DFT results

Task: estimate the r²SCANh result for chalcopyrite MgSnP2.
Answer: calculated minimum direct band gap 2.29 eV, calculated band gap with SOC 2.28 eV, mass per unit volume 3.42 g/cm^3 and energy above the convex hull of competing phases -10 meV per atom

Q: What does DFT-HSE06 give for Sr2CdAs2 (Cmc21)?
A: The calculated minimum direct band gap is 1.25 eV and the calculated band gap with SOC is 1.19 eV.

Task: estimate the HSE06+D3 result for As4Se4 (P21/c).
Answer: calculated minimum direct band gap 1.90 eV, calculated band gap with SOC 1.49 eV, mass per unit volume 5.23 g/cm^3 and energy above the convex hull of competing phases 16 meV per atom
In the lab, As4Se4 (P21/c) shows a density of 4.811 g/cm³ (monoclinic). In the lab, As4Se4 (amorphous) shows an optical gap of 2.0 eV (approximate).

Task: estimate the DFT-HSE06 result for ZnAl2GeN4 (Pmn21).
Answer: calculated minimum direct band gap 4.44 eV, mass per unit volume 4.74 g/cm^3 and energy above the convex hull of competing phases -2 meV per atom

Task: estimate the r²SCAN0 result for orthorhombic-I ZrO2.
Answer: calculated minimum direct band gap 6.73 eV, mass per unit volume 6.13 g/cm^3 and energy above the convex hull of competing phases 12 meV per atom
Measurements on ZrO2 (monoclinic, P21/c) find a smallest direct gap of 5.3 eV (electron energy loss spectroscopy). Measurements on ZrO2 (phase not stated) find a density of 6.1 g/cm³ (ceramic, hot isostatically pressed).

Task: estimate the DFT-HSE06 result for CdAs4 (P41212).
Answer: calculated minimum direct band gap 0.93 eV and calculated band gap with SOC 0.92 eV

Task: estimate the DFT-HSE06 result for zinc-blende BePo (F-43m).
Answer: calculated minimum direct band gap 2.53 eV

Q: What does DFT-HSE06 give for KLi6TaO6 (R-3m)?
A: The calculated minimum direct band gap is 6.37 eV.

Q: What does DFT-HSE06 give for Zn2SiO4 phase II?
A: The calculated minimum direct band gap is 4.76 eV, the mass per unit volume is 4.63 g/cm^3 and the energy above the convex hull of competing phases is 26 meV per atom.
When Zn2SiO4 (willemite, R-3) is measured, the band gap is 5.4 eV and the density is 3.9 g/cm³.

Q: What does DFT-HSE06 give for Zn3Al2S6 (R3)?
A: The calculated minimum direct band gap is 3.71 eV, the mass per unit volume is 3.17 g/cm^3 and the energy above the convex hull of competing phases is 30 meV per atom.

Q: What does DFT-HSE06 give for RbC4O3N2H4Br (P21/c)?
A: The calculated minimum direct band gap is 4.43 eV.

Task: estimate the DFT-HSE06 result for CdAlSbS (R3m).
Answer: calculated minimum direct band gap 1.05 eV